DFT results

[DFT (PBEsol)] Tl2CdSiTe4 (space group I-42m): theoretical direct band gap = 0.40 eV
[hybrid DFT (HSE06)] GaTeCl (space group Pnnm): theoretical direct band gap = 3.16 eV
[hybrid DFT (HSE06)] MoPbCa₂O₆ (space group Pc): theoretical direct band gap = 3.27 eV, theoretical electronic band gap Eg with SOC included = 3.12 eV
[hybrid DFT (HSE06)] B2 TlCl: theoretical direct band gap = 2.85 eV [measured: smallest direct gap 3.42 eV]
[r2SCANh] Sr₂GeS₄ (space group P2₁): theoretical direct band gap = 3.69 eV, ρ = 3.49 g/cm³ [measured: Sr2GeS4 (monoclinic, P21/m): density 3.51 g/cm³]
[DFT (r2SCAN)] AsTe (space group C2/m): theoretical direct band gap = 0.56 eV
[hybrid DFT (HSE06)] KLiSiF6 (space group P312): theoretical direct band gap = 9.92 eV
[hybrid DFT (HSE06)] I2O5 (space group C2): theoretical direct band gap = 4.24 eV
[DFT (PBEsol)] PaO₅I (space group Pna2₁): theoretical direct band gap = 2.70 eV, theoretical electronic band gap Eg with SOC included = 2.33 eV
[DFT (PBEsol)] RhNaCs₂F₆ (space group Fm3̄m): theoretical direct band gap = 1.88 eV
[hybrid DFT (HSE06)] PdBaAs₂ (space group Cmcm): theoretical direct band gap = 0.78 eV
[hybrid DFT (HSE06)] Ge₃Ir₂Te₃ (space group R3̄): theoretical direct band gap = 0.89 eV
[hybrid DFT (HSE06)] HgCs₂S (space group R3m): theoretical direct band gap = 2.42 eV
[hybrid DFT (HSE06)] KNa2B3O6 (space group Cc): theoretical direct band gap = 5.98 eV
[hybrid DFT (HSE06)] Zn₁₀Cs₂P₃Br₁₃ (space group Pc): theoretical direct band gap = 3.27 eV
[hybrid DFT (HSE06)] PdCs₂I₄ (space group Immm): theoretical direct band gap = 2.52 eV
[hybrid DFT (HSE06)] UBaO₂F₄ (space group C2/m): theoretical direct band gap = 4.91 eV
[hybrid DFT (HSE06)] BiTaO4 (space group C2/c): theoretical direct band gap = 4.12 eV [measured: BiTaO4 (P-1): band gap 3.06 eV (powder, UV-vis diffuse reflectance)]
[hybrid DFT (HSE06)] NaRbCsPO₄ (space group P2₁/m): theoretical direct band gap = 5.95 eV
[hybrid DFT (HSE06)] SnBeF₄ (space group C2): theoretical direct band gap = 5.70 eV
[hybrid DFT (HSE06)] ZnNa₄TeO₆ (space group C2): theoretical direct band gap = 4.16 eV, ρ = 4.56 g/cm³, energy above the lowest-energy combination of other phases = -5 meV atom⁻¹
[hybrid DFT (HSE06)] marcasite-type RuAs2 (space group Pnnm): theoretical direct band gap = 1.55 eV
[hybrid DFT (HSE06)] λ-Ta2O5 (space group Pbam): theoretical direct band gap = 3.75 eV [measured: Ta2O5 (Amm2): band gap 4.0 eV (powder, diffuse reflectance)]
[hybrid DFT (HSE06)] double perovskite MgLa₂GeO₆: theoretical direct band gap = 6.10 eV
[hybrid DFT (HSE06)] Sr3GeO (space group Pnma): theoretical direct band gap = 0.79 eV, ρ = 4.52 g/cm³, energy above the lowest-energy combination of other phases = -12 meV atom⁻¹
[hybrid DFT (HSE06)] 1T-HfSe₂ (space group P3̄m1): theoretical direct band gap = 2.27 eV [measured: smallest direct gap 2.02 eV (1T, reflectivity)]
[hybrid DFT (HSE06)] SnAlAgS₄ (space group I4̄): theoretical direct band gap = 2.77 eV, theoretical electronic band gap Eg with SOC included = 2.68 eV
[r2SCAN+D4] ZrO₅S (space group Cmcm): theoretical direct band gap = 4.38 eV
[r2SCAN+rVV10] Al₂ZnSiP₄ (space group I4̄2m): theoretical direct band gap = 1.69 eV
[hybrid DFT (HSE06)] TlKCs₂F₆ (space group Fm3̄m): theoretical direct band gap = 6.08 eV
[hybrid DFT (HSE06)] SnCrTlS₄ (space group P2/m): theoretical direct band gap = 1.83 eV
[DFT (r2SCAN)] KClO₂ (space group Cmcm): theoretical direct band gap = 3.39 eV